In2AlP2As (P3m1, No. 156) was studied in LAK, where its median optical transition energy equals 4.920 eV.
Within r2SCAN meta-GGA, FeCoPt (P63/mmc) is found to have a net magnetic moment μ of 1.73 Bohr magnetons per atom.
ZnPb2S2Se (C2, No. 5) was studied in vdW-DF2, where its calculated E_gap equals 0.83 eV.
orthorhombic ZnGeN2 (Pna21, No. 33) (uniaxially strained by +2.25% along [100], zero transverse strain) was studied in HSE06 hybrid DFT, where its calculated E_gap equals 3.13 eV. In experiments on unstrained ZnGeN2 (Pna21), the band gap is 3.2 eV (powder, diffuse reflectance at room temperature).
Mg2Cd8S6TeSe3 (Pm) (at 2 GPa) was studied in r2SCAN meta-GGA, where its maximum distance from Se to its first-shell neighbors equals 2.651 Å and its ΔV/V_0 equals -3.319 %.
Within GAM, Hf2TiPd4P4 (Pm, No. 6) (under uniaxial strain of -1.5% in the [001] direction) is found to have a calculated E_gap of 0.00 eV.
TiW2Re4 (I4mm) was studied in PET-MAD-S 1.6 (machine-learned potential) (remark: without LO-TO splitting), where its maximum zone-center phonon frequency (no LO-TO splitting) equals 284 cm^-1.
Within AM05, Cd2ZnSSe2 (Cmc21, No. 36) is found to have a direction-averaged hole mass m_h (harmonic mean) of 0.278 m₀.